| Compound | Space group | System | Method | Result | experiment |
|---|---|---|---|---|---|
| NaLa4NiO8 | C2/m | double counting: following, kelvin: 600 | PBEsol+DMFT at 600 K | relative spectral weight of the magnetic ions at the poorer edge of that gap 47 % | - |
| YbLu2Te4 | P2/m | - | r2SCAN+rVV10 | heat of formation -1.63 eV/atom | - |
| HgNO3 | C2/m | - | r2SCAN+D4 | calculated direct gap E_g^dir 3.17 eV | - |
| Li2MnVF6 | P2/c | - | r2SCAN+U | theoretical density 3.46 g/cm3; energy above the lowest-energy combination of other phases 30 meV/atom | - |
| LuAgSe2 | P212121 | - | DD-r2SCANH with spin-orbit coupling | calculated electronic band gap 2.33 eV | - |
| Cu3SbS3 | R-3 | - | DFT (r2SCAN) | cell volume per atom 19.9 Å³/atom | Cu3SbS3 (I-43m): volume 19.51 Å³/atom (diffraction) |
| ScCrF5 | P-1 | - | constrained RPA (on PBEsol's bands without spin) | Hubbard parameter U of the frontier d bands in the constrained random-phase approximation 5.8 eV; Hund's exchange J_H of the frontier d bands from constrained RPA 0.48 eV; U/W (cRPA, frontier d bands) 9.52; energy cost of moving an electron between two ions divided by the hopping broadening of its orbitals 20.90 | - |
| Li3Hg | I4/mmm | - | DFT (r2SCAN) | heat of formation -0.28 eV/atom | - |
| BaSb | C2/m | - | r2SCAN+rVV10 | magnetic moment per atom 0.00 μB/atom | - |
| Li3Ni2RuO6 | C2 | - | r2SCAN+U | calculated electronic band gap 1.23 eV | - |
| Tl2Ag2HfSe4 | C222 | - | r2SCAN+rVV10 | theoretical density 7.41 g/cm3; energy above the lowest-energy combination of other phases 48 meV/atom; cohesion energy 3.85 eV/atom | - |
| Tl3Fe3As2O9 | P321 | - | the learned potential PET-OMATPES, at its own relaxed structure and not DFT's | equilibrium volume predicted by a machine-learned interatomic potential 16.28 Å³/atom; ML-potential energy of formation for structures optimised with the same potential -1.217 eV/atom; formation energy with respect to competing phases, with relaxations and energies from the same ML interatomic potential 80 meV/atom | - |
| Na2Be5As4 | Imm2 | - | DFT-PBE | cell volume per atom 16.6 Å³/atom | - |
| lithium antimonate | C2/m | - | DFT (r2SCAN) | theoretical density 5.06 g/cm3; energy above the lowest-energy combination of other phases 16 meV/atom; cohesion energy 4.37 eV/atom | - |
| half-Heusler MgNiBi | - | - | DFT-PBE | theoretical density 7.84 g/cm3; energy above the lowest-energy combination of other phases -36 meV/atom; cohesion energy 3.14 eV/atom; density of states at the Fermi level 0.49 per eV per atom | - |
| Mn3SnN antiperovskite | - | - | r2SCAN, by a search for non-collinear orders | net magnetic moment (non-collinear calculation) 0.00 μB per formula unit | - |